* wurtzite GaAs (P6<sub>3</sub>mc, No. 186), +2.25% shear strain between [0001] and [11-20]: HSE lowest optical phonon at the zone centre (negative if imaginary) 61.14 cm⁻¹
* Al<sub>3</sub>GaPNAs<sub>2</sub> (Amm2, No. 38): r²SCAN mean distance from P to its 4 nearest neighbours 2.345 Å
* TaMoC<sub>2</sub> (R3m, No. 160): SevenNet-0 (machine-learned potential) lowest optical phonon at the zone centre (negative if imaginary) 100.5 cm⁻¹
* Nb<sub>5</sub>Zn (P-62m, No. 189): GGA-PBEsol (remark: without LO-TO splitting) highest zone-center phonon frequency 232 cm⁻¹
* CaPdSn (P4/nmm, No. 129), on the lattice of CaNiSn: HSE calculated band gap 0.0 eV
* V2CGe (P63/mmc), +2.25% shear strain between [1-100] and [11-20]: HSE density of states within about 0.2 eV of the Fermi level 0.409 states/eV per atom
* ZrVS<sub>4</sub> (Cm, No. 8): HSE06+D3(BJ) formation energy -1.3 eV per atom
* Cu2HgSnSTe3 (Cm), at 3 GPa: HSE (remark: doubtful) calculated smallest direct gap 0.571 eV
* MgZnHg4Se4Te2 (Cm), at 4 GPa: HISS calculated smallest direct gap 1.204 eV
* BaMgC<sub>2</sub>O<sub>6</sub> (R-3, No. 148): GGA-PBEsol volume 12 Å³ per atom [experiment: BaMgC2O6 (R32): volume 12.21 Å³/atom (diffraction)]
* YNiGe (P4/nmm, No. 129): MACE-MPA-0 (machine-learned potential) (remark: without LO-TO splitting) highest zone-center phonon frequency 201 cm⁻¹
* Mn<sub>2</sub>FeAl (P4/mmm, No. 123): HISS (remark: doubtful: it relaxed to a cell whose proportions differ from the given one's by over 8%) net magnetic moment 2.8 μB per atom